Computed values

With r²SCAN, we obtain for orthorhombic Y4Mg3Ag10 (Cmce, No. 64) a shear modulus of 28.6 GPa, a Young's modulus of 76.4 GPa, a Poisson ratio of 0.34, a density of 7.14 g/cm³, a hydrostatic bulk modulus of 77.9 GPa and a universal anisotropy index of 0.21. With r2SCAN+rVV10, we obtain for monoclinic Sr3GaSb3 (P21/c, No. 14) a shear modulus of 23.9 GPa, a Young's modulus of 59.7 GPa, a Poisson ratio of 0.25, a density of 4.93 g/cm³, a hydrostatic bulk modulus of 39.3 GPa and a universal anisotropy index of 0.18. Measurements on it find a shear modulus of 22.3 GPa (polycrystal, 98% dense, 300 K, ultrasonic sound velocities), a density of 4.92 g/cm³ (monoclinic, from X-ray cell) and a bulk modulus of 39.4 GPa (polycrystal, 98% dense, 300 K, ultrasonic sound velocities). Calculations on orthorhombic La2ZrS5 (Pnma, No. 62) with r²SCAN yield a shear modulus of 39.6 GPa, a Young's modulus of 102 GPa, a Poisson ratio of 0.29, a density of 4.95 g/cm³, a hydrostatic bulk modulus of 75.1 GPa and a universal anisotropy index of 0.60. As measured, it has a density of 5.05 g/cm³. Calculations on BaSr5 (P-62m) with r²SCAN yield a shear modulus of 7.6 GPa, a Young's modulus of 18.6 GPa, a Poisson ratio of 0.23, a density of 2.75 g/cm³, a hydrostatic bulk modulus of 11.4 GPa and a universal anisotropy index of 0.36. Calculations on orthorhombic SrNi2Si3 (Cmcm, No. 63) with r²SCAN yield a shear modulus of 59.8 GPa, a Young's modulus of 154 GPa, a Poisson ratio of 0.29, a density of 5.25 g/cm³, a hydrostatic bulk modulus of 123 GPa and a universal anisotropy index of 0.38. With r²SCAN, we obtain for Ba4Os6O18Cl (I23) a shear modulus of 58.6 GPa, a Young's modulus of 153 GPa, a Poisson ratio of 0.30, a density of 8.06 g/cm³, a hydrostatic bulk modulus of 128 GPa and a universal anisotropy index of 0.17. With r²SCAN, we obtain for orthorhombic Ni3B (Cmcm, No. 63) a shear modulus of 70.7 GPa, a Young's modulus of 193 GPa, a Poisson ratio of 0.37, a density of 8.49 g/cm³, a hydrostatic bulk modulus of 241 GPa and a universal anisotropy index of 2.5. Experimentally, Ni3B (Pnma) has a density of 8.17 g/cm³ (298 K). With r2SCAN+rVV10, we obtain for Ca4SbNTe (Cmcm) a shear modulus of 34.8 GPa, a Young's modulus of 85.5 GPa, a Poisson ratio of 0.23, a density of 3.90 g/cm³, a hydrostatic bulk modulus of 52.1 GPa and a universal anisotropy index of 0.35. Calculations on cubic Mg6GaO8 (Fm-3m, No. 225) with r²SCAN yield a shear modulus of 97.3 GPa, a Young's modulus of 239 GPa, a Poisson ratio of 0.23, a density of 3.85 g/cm³, a hydrostatic bulk modulus of 148 GPa and a universal anisotropy index of 0.06. With r²SCAN, we obtain for MgAgZn (Imma) a shear modulus of 47.3 GPa, a Young's modulus of 119 GPa, a Poisson ratio of 0.26, a density of 6.29 g/cm³, a hydrostatic bulk modulus of 81.9 GPa and a universal anisotropy index of 0.15. With r²SCAN, we obtain for tetragonal Ta3W2 (I4/mmm, No. 139) a shear modulus of 64.6 GPa, a Young's modulus of 178 GPa, a Poisson ratio of 0.38, a density of 17.7 g/cm³, a hydrostatic bulk modulus of 241 GPa and a universal anisotropy index of 0.18. In experiments on Ta0.6W0.4 (alloy, Im-3m), the Young's modulus is 290 GPa (polycrystal, powder metallurgy, read from smoothed curve) and the bulk modulus is 237.9 GPa (298 K, ultrasonic pulse superposition). With r²SCAN, we obtain for tetragonal Y5RhS4 (I4/mmm, No. 139) a shear modulus of 48.7 GPa, a Young's modulus of 124 GPa, a Poisson ratio of 0.27, a density of 5.19 g/cm³, a hydrostatic bulk modulus of 91.1 GPa and a universal anisotropy index of 0.95. Calculations on tetragonal V2Pt9Al (P4/mmm, No. 123) with r²SCAN yield a shear modulus of 105 GPa, a Young's modulus of 278 GPa, a Poisson ratio of 0.32, a density of 17.7 g/cm³, a hydrostatic bulk modulus of 253 GPa and a universal anisotropy index of 0.22. With r²SCAN, we obtain for orthorhombic Tm3Cu4Ge4 (Immm, No. 71) a shear modulus of 76.9 GPa, a Young's modulus of 188 GPa, a Poisson ratio of 0.22, a density of 9.41 g/cm³, a hydrostatic bulk modulus of 112 GPa and a universal anisotropy index of 0.09. With r2SCAN+U, we obtain for Mg14ZnCoO16 (Pmmm) a shear modulus of 127 GPa, a Young's modulus of 304 GPa, a Poisson ratio of 0.20, a density of 4.00 g/cm³, a hydrostatic bulk modulus of 170 GPa and a universal anisotropy index of 0.16. With r²SCAN, we obtain for orthorhombic WMoPt2 (Pmm2, No. 25) a shear modulus of 155 GPa, a Young's modulus of 398 GPa, a Poisson ratio of 0.29, a density of 18.3 g/cm³, a hydrostatic bulk modulus of 309 GPa and a universal anisotropy index of 0.21. With r²SCAN, we obtain for orthorhombic Na2ZnGe (Cmcm, No. 63) a shear modulus of 18.6 GPa, a Young's modulus of 45.2 GPa, a Poisson ratio of 0.22, a density of 3.33 g/cm³, a hydrostatic bulk modulus of 26.3 GPa and a universal anisotropy index of 1.1. With r²SCAN, we obtain for Ti5SnN (Immm) a shear modulus of 83.8 GPa, a Young's modulus of 209 GPa, a Poisson ratio of 0.25, a density of 5.75 g/cm³, a hydrostatic bulk modulus of 137 GPa and a universal anisotropy index of 0.34. Calculations on hexagonal Ta2V3Cu (P63/mmc, No. 194) with r²SCAN yield a shear modulus of 78.1 GPa, a Young's modulus of 208 GPa, a Poisson ratio of 0.33, a density of 11 g/cm³, a hydrostatic bulk modulus of 205 GPa and a universal anisotropy index of 0.18. With r²SCAN, we obtain for SrAu2GaGe (P4/nmm) a shear modulus of 29.4 GPa, a Young's modulus of 78.6 GPa, a Poisson ratio of 0.34, a density of 9.73 g/cm³, a hydrostatic bulk modulus of 80.3 GPa and a universal anisotropy index of 0.56. With r²SCAN, we obtain for monoclinic FeRh6Al (C2/m, No. 12) a shear modulus of 111 GPa, a Young's modulus of 290 GPa, a Poisson ratio of 0.30, a density of 10.7 g/cm³, a hydrostatic bulk modulus of 242 GPa and a universal anisotropy index of 0.71. With r²SCAN, we obtain for tetragonal RbSn (I41/acd, No. 142) a shear modulus of 8.0 GPa, a Young's modulus of 19.9 GPa, a Poisson ratio of 0.25, a density of 4.00 g/cm³, a hydrostatic bulk modulus of 13.1 GPa and a universal anisotropy index of 0.13. With r²SCAN, we obtain for monoclinic CaBi4O9 (P2/c, No. 13) a shear modulus of 42.3 GPa, a Young's modulus of 108 GPa, a Poisson ratio of 0.28, a density of 8.23 g/cm³, a hydrostatic bulk modulus of 78.1 GPa and a universal anisotropy index of 0.80. Calculations on trigonal NaAgHfCl6 (P-31c, No. 163) with r2SCAN+rVV10 yield a shear modulus of 9.5 GPa, a Young's modulus of 25.2 GPa, a Poisson ratio of 0.33, a density of 3.85 g/cm³, a hydrostatic bulk modulus of 24.3 GPa and a universal anisotropy index of 0.58.